Computed values

formula, space group, method, remark, average volume per atom [Å³/atom], measured
orthorhombic ordered Zr0.5Ti0.5O2, "Pmc2_1, no. 26", MACE-MPA-0 (machine-learned potential), doubtful, 20, -
monoclinic Lu4O5S, "C2, no. 5", r²SCAN, -, 15, -
Pd2BiSb, P-6m2, MACE-MPA-0 (machine-learned potential), -, 22, -
Na, Pm-3n, GGA-PBE, -, 37, "Na (Im-3m): volume 39.49 Å³/atom (293 K, diffraction)"
HfZrN2, P4/mmm, GGA-PBE, -, 12, -
W3MoS5Te3, Pm, rev-vdW-DF2, -, 21, -
beta-Sn, I41/amd, GGA-PBEsol, -, 27, "volume 27.06 Å³/atom (298 K, diffraction)"
orthorhombic NiPtSi2, "Pmn2_1, no. 31", MACE-MPA-0 (machine-learned potential), -, 14, -
monoclinic ordered Ga0.25Al0.75As0.5Sb0.25P0.25, "Pm, no. 6", SevenNet-0 (machine-learned potential), -, 24, -
tetragonal CNZr2, "P4/mmm, no. 123", GGA-PBE, -, 13, -
IrRu2NiGe2, P-4m2, GGA-PBE, -, 14, -
vacancy-ordered double perovskite Cl6Cs2Pt, -, MACE-MPA-0 (machine-learned potential), -, 34, volume 29.41 Å³/atom (diffraction)
zinc-blende Sn0.5Ge0.5, -, GGA-PBE, -, 30, -
double perovskite Ba2O6ScTa, "Fm-3m, no. 225", GGA-PBEsol, -, 14, -
monoclinic CoPdSi2, "P2_1, no. 4", GGA-PBE, -, 13, -
orthorhombic ordered Hf0.5Zr0.5O2, "Pmmn, no. 59", SevenNet-l3i5 (machine-learned potential), -, 12, -
rhombohedral ordered SrHf0.5Zr0.5O3, "R3m, no. 160", SevenNet-0 (machine-learned potential), -, 15, -
rhombohedral ordered Hg0.5Zn0.5Te, "R3m, no. 160", GGA-PBEsol, -, 31, -
monoclinic ordered Sn0.2Si0.1Ge0.7, "Cm, no. 8", GFN1-xTB (tight binding), -, 25, -
tetragonal FeMn, "P4/mmm, no. 123", PET-OMat-S (machine-learned potential), -, 11, -
orthorhombic CoHf2Ni3Si4, "C222, no. 21", SevenNet-l3i5 (machine-learned potential), -, 14, -
MoNi3, Pmmn, EAM (force field), doubtful: it relaxed to a cell whose proportions differ from the given one's by over 8%, 12, volume 11.90 Å³/atom (diffraction)
cubic Cu3Ni, "Pm-3m, no. 221", GGA-PBE, -, 12, -
orthorhombic Ag2SO4, Fddd, r²SCAN, -, 14, volume 13.40 Å³/atom (diffraction)
orthorhombic MoNiPt, "Imm2, no. 44", GGA-PBEsol, -, 13, -
orthorhombic MoO9W2, "Cmmm, no. 65", GGA-PBE, -, 14, -
wurtzite ZnS, P63mc, PET-OMAD-S+D3(BJ) (machine-learned potential), -, 19, volume 19.81 Å³/atom (diffraction)
orthorhombic Cd2HgS3, "Cmc2_1, no. 36", r²SCAN, -, 26, -
Ba6GaBiO2, P4/mmm, r2SCAN+rVV10, -, 32, -
monoclinic ordered In0.5Ga0.5N, "Cm, no. 8", GGA-PBEsol, -, 13, -
orthorhombic GeHf2O6, "C222, no. 21", MACE-MPA-0 (machine-learned potential), -, 22, -
monoclinic ordered W0.6Mo0.4, "C2/m, no. 12", r²SCAN, -, 16, -